DFT results

As measured, TiPt3 (Pm-3m) has a volume of 14.80 Å³/atom (diffraction). PBEsol, at 300 K with vibrations gives L12 TiPt3 in Pm-3m a finite-temperature volume V at room temperature (DFT-PBEsol, vibrations included) of 14.95 Å3/atom.
PBEsol, at 300 K with vibrations predicts that MoBeB in #109 has a finite-temperature volume V at room temperature (DFT-PBEsol, vibrations included) of 9.28 Å3/atom.
PBEsol, at 300 K with vibrations gives ZnBeSi2O6 in #21 a finite-temperature volume V at room temperature (DFT-PBEsol, vibrations included) of 12.46 Å3/atom.
As measured, Mg4Ir7As6 (Im-3m) has a volume of 15.53 Å³/atom (diffraction). PBEsol, at 300 K with vibrations predicts that Mg4Ir7As6 in #229 has a finite-temperature volume V at room temperature (DFT-PBEsol, vibrations included) of 15.73 Å3/atom.
PBEsol, at 300 K with vibrations predicts that Hf3ZrHg5 in #107 has a finite-temperature volume V at room temperature (DFT-PBEsol, vibrations included) of 20.49 Å3/atom.
Experiment gives ZrP (Fm-3m) a volume of 18.30 Å³/atom (diffraction). PBEsol, at 300 K with vibrations gives hexagonal zirconium monophosphide a finite-temperature volume V at room temperature (DFT-PBEsol, vibrations included) of 18.27 Å3/atom.
PBEsol, at 300 K with vibrations predicts that Yb3LuPd4 in #229 has a finite-temperature volume V at room temperature (DFT-PBEsol, vibrations included) of 20.17 Å3/atom.
PBEsol, at 300 K with vibrations gives LuTiN2 in R-3m a finite-temperature volume V at room temperature (DFT-PBEsol, vibrations included) of 11.04 Å3/atom.
PBEsol, at 300 K with vibrations gives Ga3Si5P2 in #166 a finite-temperature volume V at room temperature (DFT-PBEsol, vibrations included) of 20.48 Å3/atom.
Experimentally, TbCd (Pm-3m) has a volume of 26.03 Å³/atom (diffraction). PBEsol, at 300 K with vibrations predicts that B2 TbCd has a finite-temperature volume V at room temperature (DFT-PBEsol, vibrations included) of 25.45 Å3/atom.
PBEsol, at 300 K with vibrations predicts that PaRe2 in #141 has a finite-temperature volume V at room temperature (DFT-PBEsol, vibrations included) of 18.32 Å3/atom.
PBEsol, at 300 K with vibrations gives Mg3ZrHg5 in #107 a finite-temperature volume V at room temperature (DFT-PBEsol, vibrations included) of 20.84 Å3/atom.
PBEsol, at 300 K with vibrations gives Cu3Ge4As7 in #146 a finite-temperature volume V at room temperature (DFT-PBEsol, vibrations included) of 21.48 Å3/atom.
PBEsol, at 300 K with vibrations predicts that cubic Laves phase HoAl2 has a finite-temperature volume V at room temperature (DFT-PBEsol, vibrations included) of 19.76 Å3/atom.
PBEsol, at 300 K with vibrations gives YBe2 in #227 a finite-temperature volume V at room temperature (DFT-PBEsol, vibrations included) of 15.02 Å3/atom.
PBEsol, at 300 K with vibrations predicts that Pd2Cd2In in #127 has a finite-temperature volume V at room temperature (DFT-PBEsol, vibrations included) of 18.70 Å3/atom.
PBEsol, at 300 K with vibrations gives PaOs2 in #122 a finite-temperature volume V at room temperature (DFT-PBEsol, vibrations included) of 17.60 Å3/atom.
PBEsol, at 300 K with vibrations gives Hf5Si3N in #193 a finite-temperature volume V at room temperature (DFT-PBEsol, vibrations included) of 16.02 Å3/atom.
PBEsol, at 300 K with vibrations gives LuYCo4 in #216 a finite-temperature volume V at room temperature (DFT-PBEsol, vibrations included) of 14.48 Å3/atom.
PBEsol, at 300 K with vibrations gives NaInBi2 in #123 a finite-temperature volume V at room temperature (DFT-PBEsol, vibrations included) of 28.79 Å3/atom.
PBEsol, at 300 K with vibrations predicts that PmRu2P2 in #139 has a finite-temperature volume V at room temperature (DFT-PBEsol, vibrations included) of 15.93 Å3/atom.
PBEsol, at 300 K with vibrations gives LaRu4Ir4Ga8 in #139 a finite-temperature volume V at room temperature (DFT-PBEsol, vibrations included) of 15.21 Å3/atom.
In experiments on LaMg (Pm-3m), the volume is 31.05 Å³/atom (diffraction). PBEsol, at 300 K with vibrations gives B2 LaMg in Pm-3m a finite-temperature volume V at room temperature (DFT-PBEsol, vibrations included) of 30.26 Å3/atom.
PBEsol, at 300 K with vibrations predicts that Li4SrP2 in #166 has a finite-temperature volume V at room temperature (DFT-PBEsol, vibrations included) of 17.73 Å3/atom.